SrAl2O4 (P21); HSE06+D3; formation energy from the elements: -3.2 eV/atom [observed: formation enthalpy = -2325 kJ/mol (298 K, Barin's thermochemical tables)]
diamond cubic tin; PBE0; frequency of the q = 0 transverse optical mode: 193 cm⁻¹; ω$_{LO}$(Γ): 193 cm⁻¹ [observed: zone-centre TO phonon = 6 THz (α, 90 K, inelastic neutron scattering), zone-centre LO phonon = 200 cm⁻¹ (298 K, semiconducting form)]
sodium molybdate (Fd$\bar{3}$m); HSEsol; ε$_∞$: 2.75
RbAuI$_3$ (C2/m); r²SCAN; calculated direct gap E$_g$^dir: 0.92 eV